With r²SCAN, we obtain for Rb2PdO2 (space group Immm) a highest zone-centre vibrational wavenumber excluding the longitudinal-optical (LO) shift of 505 cm^-1, a frequency ω of the phonon with the highest infrared intensity of 432 cm^-1, a fraction of the total IR intensity in the strongest line of 68 %, a band strength A of the most intense infrared absorption of 1351 km/mol per formula unit and a volume-normalised total infrared band strength of 22.18 km/mol per Å³.

With r2SCAN+rVV10, we obtain for CoSeCl (space group Pmmn) a ρ_calc of 5.09 g cm⁻³, an E_compound − E_competing phases of 124 meV/atom, a cohesive energy (E_coh) of 3.60 eV/atom and a density of states at the Fermi level of 0.12 per eV per atom.

With r2SCAN+rVV10, we obtain for tetragonal Tl2SeI2Br4 (space group I4/m, tetragonal) a static εr of 17.8.

With r²SCAN, we obtain for rhombohedral AgBiS2 (space group R-3m, rhombohedral) a wavenumber of the softest optical phonon of 61 cm^-1, an ω_min of the polar optical modes of 61 cm^-1 and a wavenumber span over which the real part of the dielectric function ε1 is negative, within 30 to 330 cm⁻¹ of 49 cm^-1.

Calculations on NaSnN (space group P63mc) with r2SCAN+rVV10 yield a ρ_calc of 5.01 g cm⁻³, an E_compound − E_competing phases of -26 meV/atom and a cohesive energy (E_coh) of 3.36 eV/atom.

Calculations on rhombohedral (NO2)BF4 (space group R3m, rhombohedral) with optB86b-vdW yield a computed minimum direct energy gap of 2.73 eV.

With r2SCAN+rVV10, we obtain for orthorhombic RbAgSe (space group Cmcm, orthorhombic) a ρ_calc of 4.85 g cm⁻³, an E_compound − E_competing phases of 33 meV/atom and a cohesive energy (E_coh) of 3.00 eV/atom.

Calculations on tetragonal SrCuPF (space group P4/nmm, tetragonal) with r²SCAN yield an enthalpy of formation of -1.98 eV/atom.

Calculations on tetragonal LaZn2Sn2 (space group I4/mmm, tetragonal) with GGA-PBEsol yield a lowest zone-center optical phonon frequency of 67 cm^-1, a highest zone-centre vibrational wavenumber excluding the longitudinal-optical (LO) shift of 247 cm^-1 and a frequency ω for in-phase motion of lanthanum and its periodic copies of 69 cm^-1.

With HSE, we obtain for triclinic In(NO3)2F (space group P-1, triclinic) a computed minimum direct energy gap of 5.10 eV.

With a constant relaxation time in r2SCAN with spin-orbit coupling, we obtain for chalcopyrite CuBSe2 (temperature: 600, doping: 20) a S (n-type, 10²⁰ cm⁻³, 600 K, constant τ) of -185 μV/K and a Seebeck coefficient at 600 K and a hole concentration of 10²⁰ cm⁻³ in the constant relaxation time approximation of 224 μV/K.

With r2SCANh, we obtain for orthorhombic PtSnS (space group Pmn2_1, orthorhombic) a computed band-gap energy of 0.44 eV.

With r2SCAN+rVV10, we obtain for hexagonal Li2Rh4Bi3 (space group P6_3/mcm, hexagonal) a magnetic moment of 0.06 μB per atom.

With r2SCAN+rVV10, we obtain for tetragonal HfTaHg5Te (space group P4/nmm, tetragonal) a largest plasma energy ħω_p along any direction of 3.81 eV and a difference between the maximum and minimum plasma frequencies of 2.67 eV.

Experiment gives HgI2 (P42/nmc) a volume of 39.46 Å³/atom (diffraction). Calculations on tetragonal HgI2 (space group I-42d, tetragonal) with HSE06+D3 yield a volume per atom of 38.3 A^3/atom.

Calculations on rhombohedral Ta3C2S2 (space group R-3m, rhombohedral) with r²SCAN yield an enthalpy of formation of -0.92 eV/atom.

Calculations on trigonal LaTaTeO6 (space group P321, trigonal) with r²SCAN yield a magnetic moment of 0.00 μB per atom.

With HSE06+D3, we obtain for monoclinic La3GeI5 (space group P2_1/m, monoclinic) an enthalpy of formation of -1.51 eV/atom.

When KFeS2 (C2/c) is measured, the band gap is 0.35 eV. Calculations on monoclinic KFeS2 (space group C2/c, monoclinic) with r2SCANh yield a band gap calculated with the r2SCANh hybrid functional of 2.23 eV and a r²SCANh direct–fundamental gap difference of 0.17 eV.

With r2SCAN+rVV10, we obtain for CsPdH4 (space group Cmcm) an enthalpy of formation of -0.15 eV/atom.

Calculations on orthorhombic Nb5Ga13 (space group Cmmm, orthorhombic) with r²SCAN yield a G-modulus of 98 GPa and a modulus of elasticity in tension of 238 GPa.

Calculations on monoclinic BiSb(AsO4)2 (space group Pm, monoclinic) with HSE yield a computed minimum direct energy gap of 4.75 eV.

Calculations on In2ZrBr3Cl3 (space group R3) with r2SCAN+rVV10 yield an enthalpy of formation of -1.47 eV/atom.

Calculations on rhombohedral Tl6Si2O7 (space group R-3, rhombohedral) with r²SCAN yield an enthalpy of formation of -1.66 eV/atom.

Calculations on KSnAs (space group P63mc) (temperature: 600, doping: 20) with r2SCAN's bands with HSE06's correction to the gap (with spin-orbit coupling) yield a computed band gap with SOC (negative for band overlap) of 0.87 eV.

With r2SCAN+rVV10, we obtain for orthorhombic C3N4 (space group Cmcm, orthorhombic) a magnetic moment of 0.00 μB per atom.

Calculations on BaHSBr (space group Cm) with r2SCAN+rVV10 yield a volume per atom of 29.4 A^3/atom.

Calculations on NaAsTe2 (space group R-3m) with r2SCAN+rVV10 yield a volume per atom of 28.2 A^3/atom.

Calculations on orthorhombic Sr2AgSi3 (space group Fmmm, orthorhombic) with r²SCAN yield a flat-surface absorptance averaged over the solar spectrum of 60 %, a plasmonic figure of merit −ε′/ε″ at 300 nm of 0.14, a 300 nm reflectivity of 46 % and a visible light transmittance of a film 10 nm thick of 31 %.

With r²SCAN, we obtain for TaIrGe (space group F-43m) a ρ_calc of 13.82 g cm⁻³ and a cohesive energy (E_coh) of 7.02 eV/atom.

With r²SCAN, we obtain for cubic Ni3ZnC (space group Pm-3m, cubic) a magnetic moment of 0.00 μB per atom.

Calculations on tetragonal UIrGa5 (space group P4/mmm, tetragonal) with r²SCAN yield a magnetic moment of 0.00 μB per atom.